First-principles data

Measurements on VPd3 (I4/mmm) find a volume of 14.34 Å³/atom (diffraction).
Task: estimate the MACE-MPA-0 (machine-learned potential) result for VPd3 (P63/mmc, No. 194).
Answer: cell volume per atom 14.9 Å³/atom

As measured, ZnSe (F-43m) at ambient pressure has a volume of 22.76 Å³/atom (diffraction).
Q: What does PET-MAD-S 1.6 (machine-learned potential) give for rock-salt ZnSe (under an applied pressure of 8 GPa)?
A: The cell volume per atom is 17.2 Å³/atom.

Q: What does r²SCAN give for CuBiO2 (P21/m, No. 11)?
A: The cell volume per atom is 16.2 Å³/atom.

Q: What does r²SCAN give for TeS (P1, No. 1) (under an applied pressure of 1 GPa) (remark: doubtful: it relaxed to a cell whose proportions differ from the given one's by over 8%)?
A: The cell volume per atom is 28.5 Å³/atom.

Q: What does PET-MAD-S 1.6 (machine-learned potential) give for Ag5Au3 (P4/mmm, No. 123)?
A: The cell volume per atom is 17.6 Å³/atom.

Task: estimate the HSE06 result for ScZrNO2 (I212121, No. 24).
Answer: cell volume per atom 12.4 Å³/atom

Q: What does SevenNet-0 (machine-learned potential) give for VMn2 (I4/mmm, No. 139)?
A: The cell volume per atom is 11.6 Å³/atom.

Measurements on BaPt (P63/mmc) find a volume of 30.01 Å³/atom (293 K, diffraction).
Q: What does PBEsol give for BaPt (P63/mmc)?
A: The cell volume per atom is 29.2 Å³/atom.

Task: estimate the PET-OMat-S (machine-learned potential) result for Cu2In (Pnma).
Answer: cell volume per atom 15.3 Å³/atom

Task: estimate the r²SCAN result for FeIr2Rh (I-4m2, No. 119) (remark: doubtful).
Answer: cell volume per atom 13.7 Å³/atom

Task: estimate the HISS result for Gd4BiSbS4 (P4/mmm, No. 123).
Answer: cell volume per atom 28.9 Å³/atom

Task: estimate the PET-OMat-S (machine-learned potential) result for Sr4Ni3P (Pmm2, No. 25).
Answer: cell volume per atom 26.0 Å³/atom

Task: estimate the MACE-MPA-0 (machine-learned potential) result for BaYLiSe3 (P21/m, No. 11).
Answer: cell volume per atom 28.4 Å³/atom

Task: estimate the PBEsol result for GaAl2P3 (Cc, No. 9) (uniaxial strain ∥ [100]: -2%).
Answer: cell volume per atom 20.2 Å³/atom

Q: What does PBEsol give for AgKIn2O2 (Cm)?
A: The cell volume per atom is 22.4 Å³/atom.

Task: estimate the rVV10 result for C18H10S4 (P-1, No. 2) (under an applied pressure of 6 GPa).
Answer: cell volume per atom 9.6 Å³/atom

Q: What does r²SCAN give for ZrSc2Pt3Cd3 (Amm2, No. 38)?
A: The cell volume per atom is 19.2 Å³/atom.

Task: estimate the PBEsol result for Mn2Fe3Al (P4/mmm).
Answer: cell volume per atom 11.0 Å³/atom

Task: estimate the PBEsol result for CuAlTe2 (Pmm2, No. 25).
Answer: cell volume per atom 26.9 Å³/atom

Q: What does PBEsol give for Hf4Co2Cu (R-3m, No. 166) (uniaxial strain ∥ [0001]: +1.2%)?
A: The cell volume per atom is 17.1 Å³/atom.

Q: What does r²SCAN give for In3Y4BN8 (P3m1, No. 156) (under an applied pressure of 2.5 GPa)?
A: The cell volume per atom is 15.7 Å³/atom.

Task: estimate the PET-OMat-S (machine-learned potential) result for InAl5As5Sb (Cm, No. 8) (uniaxial strain ∥ [010]: +1.6%).
Answer: cell volume per atom 25.7 Å³/atom

Task: estimate the PBEsol result for LaAlF6 (Fm-3m) (+1% uniaxial strain along [110]).
Answer: cell volume per atom 17.7 Å³/atom

Task: estimate the BLYP result for IrRhGe4 (P4/mmm, No. 123).
Answer: cell volume per atom 19.0 Å³/atom